Task: estimate the GFN1-xTB (tight binding) result for ordered Si0.25Ge0.75 (P-4m2, #115) (-2% biaxial strain in the (001) plane).
Answer: volume 23.2 Å³/atom

Task: estimate the DFT (PBE) result for Pd3Zn3Al2 (Pmm2, #25) (at 6 GPa).
Answer: volume 14.1 Å³/atom

Task: estimate the DFT (PBEsol) result for SiPb (P63/mmc).
Answer: volume 25.5 Å³/atom

Q: What does GFN1-xTB (tight binding) give for ZrS3 (P21/m, #11) (-2% biaxial strain in the (001) plane) (remark: doubtful: it relaxed to a cell whose proportions differ from the given one's by over 8%)?
A: The volume is 18.5 Å³/atom.

Q: What does DFT (PBEsol) give for ZrTa2C3 (C2/m, #12) (C2/m order with 44% unlike pairs)?
A: The volume is 11.5 Å³/atom.

Measurements on KNbO3 (P4mm) find a volume of 12.98 Å³/atom (diffraction).
Task: estimate the DFT (PBE) result for rhombohedral perovskite KNbO3.
Answer: volume 13.4 Å³/atom

Q: What does DFT (PBE) give for MoCSi (I4mm, #107) (+1.6% biaxial strain in the (001) plane)?
A: The volume is 12.5 Å³/atom.

Q: What does r2SCAN meta-GGA give for HfTi2TaSi8 (Pm, #6) (at 4 GPa)?
A: The volume is 14.5 Å³/atom.

As measured, unstrained LaVO4 (P21/c) has a volume of 13.90 Å³/atom (293 K, diffraction).
Task: estimate the r2SCAN meta-GGA result for zircon-type LaVO4 (+2% biaxial strain in the (100) plane).
Answer: volume 15.6 Å³/atom

Experiment gives TiSi2 (Fddd) a volume of 14.14 Å³/atom (diffraction).
Q: What does DFT (PBEsol) give for C49 TiSi2 (Cmcm)?
A: The volume is 13.9 Å³/atom.

Task: estimate the r2SCAN meta-GGA result for HfTi2MoSi4 (Pmm2, #25).
Answer: volume 15.5 Å³/atom

Task: estimate the r2SCAN meta-GGA result for SrTiO2 (R3m, #160).
Answer: volume 16.5 Å³/atom